{"formula": "Hf2GeN4", "sg": "I-42d", "case": "-2.4% uniaxial strain along [001]", "xc": "DD-RSH-CAM", "computed direct band gap [eV]": 3.049}
{"formula": "monoclinic zirconia", "sg": "P2_1/c", "case": "-2.4% uniaxial strain along [010]", "xc": "PBEsol0", "computed band gap Eg [eV]": 6.08, "experiment": "unstrained ZrO2 (P21/c): band gap 5.5 eV"}
{"formula": "C15 TaV2", "case": "-0.8% biaxial strain in the (111) plane", "xc": "PET-MAD-S 1.6 (machine-learned potential)", "elastic strain energy [meV per atom]": 1.724, "average in-plane stress (σxx + σyy)/2 (tensile > 0) [GPa]": -2.341}
{"formula": "GaAsO4 (gallium arsenate)", "sg": "F-43m", "xc": "r2SCAN+D3(BJ)", "effective mass of electrons [m0]": 0.35}
{"formula": "Cd3HgS4", "sg": "P-43m", "xc": "HSE03", "remark": "doubtful: it includes the strain energy of another functional's geometry", "mixing enthalpy with respect to F-43m CdS and F-43m HgS [meV per atom]": 0.540}
{"formula": "RbGaGeBrCl5", "sg": "P1", "xc": "MACE-MPA-0 (machine-learned potential)", "bulk modulus K [GPa]": 13}
{"formula": "Hg2SiTe4", "sg": "I-42m", "xc": "HLE16", "effective mass of electrons [m0]": 0.17}
{"formula": "In2Se (indium(I) selenide)", "sg": "P-3m1", "case": "on the lattice of In2Te", "xc": "DFT-r2SCAN", "mean nearest-neighbour distance [Å]": 3.033, "Se-site bond length averaged over the 6 nearest neighbours [Å]": 3.033}